DFT results

crystal & symmetry & case & method & remark & result & measured \\
\hline
ZrSe$_2$Br$_2$ & C2/m & (001) biaxial strain, ε = -1.2% & r2SCAN+D3(BJ) & - & frequency of the lowest Γ-point optical mode (negative values denote imaginary frequencies) 56.51 cm⁻¹ & - \\
TaWSe2Te2 & P3m1 & -1% biaxial strain in the (0001) plane & rVV10 & - & D(E) averaged from about 0.2 eV below to about 0.2 eV above E$_F$ 0.533 states/eV per atom; E(ε) − E(0) 2.575 meV atom⁻¹; average in-plane stress (σ$_{xx}$ + σ$_{yy}$)/2 (tensile > 0) -1.653 GPa & - \\
Li$_4$SrAs$_2$ & R$\bar{3}$m & - & MACE-MPA-0 (machine-learned potential) & - & B$_0$ 39 GPa & - \\
TiNbSe$_4$ & P2/m & (001) biaxial strain, ε = +2% & HSE06+D3(BJ) & - & D(E) averaged from about 0.2 eV below to about 0.2 eV above E$_F$ 0.355 states/eV per atom; E(ε) − E(0) 7.669 meV atom⁻¹; average in-plane stress (σ$_{xx}$ + σ$_{yy}$)/2 (tensile > 0) 3.075 GPa & - \\
molybdenum monocarbide & Cmcm & at 12 GPa & r2SCAN meta-GGA & - & lattice parameter along the a axis 2.994 Å; b 9.477 Å; c-axis lattice parameter 2.966 Å; ρ 8.521 g/cm^3; avg. NN distance r$_{NN}$ 2.112 Å; shortest Mo nearest-neighbour distance 2.112 Å & MoC (hexagonal close-packed) at ambient pressure: density = 8.88 g/cm³ (theoretical density) \\
ZrAuCl$_6$ & P$\bar{1}$ & (010) biaxial strain, ε$_∥$ = -3%, ε$_⊥$ = 0 & r2SCAN+D3(BJ) & without LO-TO splitting & highest phonon wavenumber at q = 0 (without LO–TO splitting) 355 cm⁻¹ & - \\
GaAlBAs$_3$ & Imm2 & - & r2SCAN meta-GGA & - & hole effective mass (harmonic mean over directions) 0.199 m0 & - \\
BaSr$_2$Y & P4/mmm & - & HSE03 & - & calculated E$_{gap}$ 0.00 eV & - \\
molybdenum mononitride & P6$_3$/mmc & (11$\bar{2}$0) biaxial strain, ε = +1.2% & r2SCAN meta-GGA & - & volume 10.2 Å³/atom & unstrained MoN (P63mc): volume = 10.01 Å³/atom (diffraction) \\
NiCu5Sn2 & Amm2 & on the lattice of AgCu5Sn2 & HSE06 hybrid DFT & doubtful & D(E) averaged from about 0.2 eV below to about 0.2 eV above E$_F$ 0.293 states/eV per atom & - \\
ordered BeSiP$_{1.5}$Sb$_{0.5}$ & C2 & - & DFT (PBEsol) & - & ΔE$_f$ -0.22 eV/atom & - \\
CsCl$_3$ & R$\bar{3}$m & - & r2SCAN+rVV10+SOC & - & volume 30.6 Å³/atom & - \\
potassium tantalate & Pm$\bar{3}$m & relaxed from Pm-3m & PET-OMAD-S (machine-learned potential) & without LO-TO splitting & highest phonon wavenumber at q = 0 (without LO–TO splitting) 525 cm⁻¹ & highest zone-centre phonon = 838 cm⁻¹ (cubic perovskite, 295 K, infrared reflectance) \\
Ta$_3$V$_2$CN$_4$ & P3m1 & - & DFT (PBEsol) & - & D(E) averaged from about 0.2 eV below to about 0.2 eV above E$_F$ 0.354 states/eV per atom; G$_{VRH}$ 231.4 GPa; modulus of elasticity (Hill average) 565.6 GPa; C11 621.4 GPa; C12 200.7 GPa; C13 142.8 GPa & - \\
ordered Ga$_{0.2}$Al$_{0.8}$P$_{0.4}$As$_{0.6}$ & Imm2 & - & DFT-LDA & - & hole effective mass (harmonic mean over directions) 0.266 m0 & - \\
Cs$_2$ScAlTe$_4$ & C2 & - & GAM & doubtful: it includes the strain energy of another functional's geometry & ΔE$_f$ -0.73 eV/atom & - \\
ε-Au$_3$In & - & uniaxial strain ε = -2% along [001] & r2SCAN meta-GGA & - & volume 18.4 Å³/atom & unstrained Au3In (Pmmn): volume = 17.98 Å³/atom (diffraction) \\
Ca$_3$SSe$_2$ & Immm & - & DFT (PBEsol) & - & calculated E$_{gap}$ 1.91 eV & - \\
Ag$_2$HgGeTe$_4$ & I$\bar{4}$ & - & r2SCAN meta-GGA & - & frequency of the lowest Γ-point optical mode (negative values denote imaginary frequencies) 20.19 cm⁻¹ & - \\
VCo$_2$ & Immm & - & DFT (PBEsol) & - & B$_0$ 241 GPa & - \\
VWCN & P3m1 & uniaxial strain ε = +1.6% along [11$\bar{2}$0] & OFR2 & - & calculated E$_{gap}$ 0.00 eV & - \\
Pb4CdS3Se2 & I4mm & - & r2SCAN meta-GGA & - & frequency of the lowest Γ-point optical mode (negative values denote imaginary frequencies) -25.41 cm⁻¹ & - \\
Ti & P6/mmm & +0.75% uniaxial strain along [0001] & DFT-LDA & without LO-TO splitting & highest phonon wavenumber at q = 0 (without LO–TO splitting) 218 cm⁻¹ & - \\
1T-hafnium disulfide & P$\bar{3}$m1 & at 4 GPa & r2SCAN+D3(BJ) & - & lattice parameter along the a axis 3.565 Å; c-axis lattice parameter 5.545 Å; ρ 6.599 g/cm^3; avg. NN distance r$_{NN}$ 2.513 Å; shortest S nearest-neighbour distance 2.513 Å; longest S–X distance (X = first-shell neighbor) 2.513 Å & HfS2 (C6, P-3m1) at ambient pressure: a = 3.622, c = 5.88 Å; HfS2 (hexagonal, P-3m1) at ambient pressure: density = 6 g/cm³ \\